Simulation summary

We ran r2SCAN on Co5O12P3 (P1, no. 1) and found that its largest atomic moment is 2.47 μB, its magnetisation is 0.00 T and its lead of parallel spins over the best other order is -6 meV per magnetic atom.
When GdRu4Sn3 (Im-3m, no. 229) is calculated with r2SCAN (remark: the magnetic order is undecided), the largest atomic moment is 6.98 μB, the magnetisation is 0.60 T, the size of the spin polarisation at Fermi level is 0.0 % and the lead of parallel spins over the best other order is 2 meV per magnetic atom.
We ran r2SCAN+U on As2MnO7 (C2, no. 5) and found that its largest atomic moment is 2.57 μB, its magnetisation is 0.00 T and its lead of parallel spins over the best other order is -7 meV per magnetic atom.
When cubic CsF3V is calculated with r2SCAN+U, the largest atomic moment is 2.32 μB, the magnetisation is 0.00 T and the lead of parallel spins over the best other order is -25.9 meV per magnetic atom.
We ran r2SCAN on gaspéite (CNiO3) and found that its largest atomic moment is 1.67 μB, its magnetisation is 0.00 T and its lead of parallel spins over the best other order is -9 meV per magnetic atom. In experiments on CNiO3 (R-3c), the ordered moment is 1.9 μB (for Ni, at 4.5 K, by neutron diffraction, on a powder).
We ran r2SCAN on ZnCoCr4S8 (F-43m) and found that its largest atomic moment is 2.73 μB, its magnetisation is 0.43 T and its lead of parallel spins over the best other order is -51.3 meV per magnetic atom.
When MnNbPt2Sn2 (I-42d, no. 122) is calculated with PBE, the largest atomic moment is 3.96 μB, the magnetisation is 0.38 T, the size of the spin polarisation at Fermi level is 100 % and the lead of parallel spins over the best other order is 70 meV per magnetic atom.
We ran r2SCAN+rVV10 on Cl6NiRb2V (Fm-3m, no. 225) and found that its largest atomic moment is 2.52 μB, its magnetisation is 0.25 T and its lead of parallel spins over the best other order is 15 meV per magnetic atom.